crystal & space group & system & measured & functional & remark & highest zone-center phonon frequency [cm⁻¹] \\
\hline
B2 CoAl & No. 221 & - & - & DFT (PBE) & without LO-TO splitting & 327 \\
cubic K$_{2}$SnCl$_{6}$ & - & (001)-plane biaxial strain: +2.25% & unstrained K2SnCl6 (Fm-3m): highest zone-centre phonon 322 cm⁻¹ (powder, Raman spectroscopy) & DFT (PBE) & without LO-TO splitting & 296 \\
Li2HfO3 & C2/m & +2% biaxial strain in the (001) plane & - & DFT-LDA & without LO-TO splitting & 648 \\
K$_{2}$ScTa$_{2}$O$_{8}$ & No. 123 & - & - & MACE-MPA-0 (machine-learned potential) & without LO-TO splitting & 837 \\